First-principles data

Compound & Space group & System & Functional & Remark & Result & observed \\
\hline
TaNbC$_2$ (tantalum niobium carbide) & P3m1 & - & MACE-MPA-0 (machine-learned potential) & - & shear modulus (Hill average) 80.04 GPa; Young's modulus (Hill average) 220.7 GPa; highest zone-centre vibration of the computed cell 520.8 cm⁻¹; energy relative to the P-6m2 order with 33% unlike pairs -1.404 meV/atom & - \\
tetragonal CrTeO₆ & P4mm & - & PET-MAD-S 1.6 (machine-learned potential) & - & volume 12.9 Å³ per atom & - \\
Ge$_2$SeTe & - & isolated sheet & r2SCAN+rVV10 & - & lattice constant a 4.034 Å; lattice constant b 4.350 Å; mean distance to the nearest neighbour 2.614 Å; height between the outermost atoms 8.753 Å; shortest distance from Te to its first shell of neighbours 2.762 Å; longest distance from Te to its first shell of neighbours 3.474 Å & - \\
infinite-layer CaFeO$_2$ & P4/mmm & - & WC & - & density of states at the Fermi level 0.471 states/eV per atom; mean Fermi velocity 3.494 10⁵ m/s; spin polarisation near the Fermi level -63.95 %; largest spin moment on one atom 2.802 μB & - \\
Ge$_5$C$_7$ & Cm & at p = 4 GPa & r2SCAN & - & lattice constant a 13.23 Å; lattice constant b 2.852 Å; lattice constant c 7.653 Å; density 5.240 g/cm³; mean distance to the nearest neighbour 1.741 Å; shortest distance from C to its first shell of neighbours 1.338 Å & - \\
Sn & Imma & -3% biaxial strain in the (001) plane & PBEsol & - & longest distance from Sn to its first shell of neighbours 3.446 Å; strain normal to the (001) plane 2.078 % & - \\
InGaN$_2$ (indium gallium nitride) & P3m1 & (0001)-plane biaxial strain: +4.5% & PBEsol & - & strain normal to the (0001) plane -2.800 % & - \\
GeSSe & Pc & - & PBEsol & - & density 4.038 g/cm³; mean distance to the nearest neighbour 2.280 Å; lattice constant a 6.158 Å; lattice constant b 8.068 Å; lattice constant c 6.140 Å; β of the conventional cell 98.00 ° & GeSSe (β): density 3.6 g/cm³ (after shock compression) \\
o-HfO$_2$ & Pca2$_1$ & +3% uniaxial deformation along [100] & PBE & doubtful & electron effective mass 1.44 electron masses & - \\
tetragonal GeO$_2$ & - & (001)-plane biaxial strain: -1% & PBE+D3(BJ)-ATM & - & volume 9.5 Å³ per atom & unstrained GeO2 (P42/mnm): volume 9.26 Å³/atom (diffraction) \\
TiNbO4 & I-4m2 & +1.6% uniaxial strain along [110] & r2SCAN & - & mean transverse strain -0.700 % & - \\
Mo$_3$S$_4$Se$_2$ & - & isolated sheet, under an in-plane biaxial strain of -0.5% & HSE06@PBE & - & theoretical smallest direct gap 2.421 eV & - \\
WTa$_2$ intermetallic & P$\bar{3}$m1 & - & PBE & - & lowest optical phonon at the zone centre (negative if imaginary) 115.8 cm⁻¹ & - \\
Si$_4$C$_3$Ge & Pm & (001)-plane biaxial strain: +2% & PBEsol & - & lattice constant a 5.516 Å; lattice constant b 3.250 Å; lattice constant c 5.718 Å; density 3.580 g/cm³; mean distance to the nearest neighbour 1.967 Å; shortest distance from Si to its first shell of neighbours 1.865 Å & - \\
Mo$_3$Ru$_3$Ge$_2$Si & P$\bar{6}$ & - & PET-OMat-S (machine-learned potential) & without LO-TO splitting & highest zone-center phonon 400 cm⁻¹ & - \\
SrTiZn$_4$Sb$_4$ (strontium titanium zinc antimonide) & P2/m & - & PBEsol & - & density of states within about 0.2 eV of the Fermi level 0.469 states/eV per atom & - \\
hexagonal-diamond Ge & P6$_3$/mmc & - & GFN1-xTB (tight binding) & - & bulk modulus 70 GPa & Ge (diamond cubic, Fd-3m): bulk modulus 77 GPa \\
AlS (aluminum sulfide) & - & isolated sheet & LAK & - & ionization energy 5.64 eV & - \\
B1 ZnO & - & - & optB88-vdW & - & bulk modulus 169 GPa & bulk modulus 202.5 GPa (powder, 300 K, high-pressure X-ray diffraction) \\
Pb$_2$P$_2$O$_7$ & P2$_1$/c & (001)-plane biaxial strain: +1.5% & PBE & - & energy relative to the unstrained cell 1.192 meV/atom; mean in-plane stress, positive in tension 0.704 GPa & - \\
brookite TiO$_2$ & Pbca & - & GFN1-xTB (tight binding) & - & energy relative to the anatase structure -72.96 meV/atom & - \\
InGa$_5$P$_6$ (indium gallium phosphide) & Cm & - & PBE & - & volume 21.7 Å³ per atom & - \\
TaWN$_2$ (tantalum tungsten nitride) & P4/mmm & - & revTPSS & doubtful & mean Fermi velocity 6.525 10⁵ m/s & - \\
Pb$_2$CdH$_6$ (lead cadmium hydride) & I4/mmm & - & PET-OMAD-S (machine-learned potential) & - & formation energy 0.40 eV per atom & - \\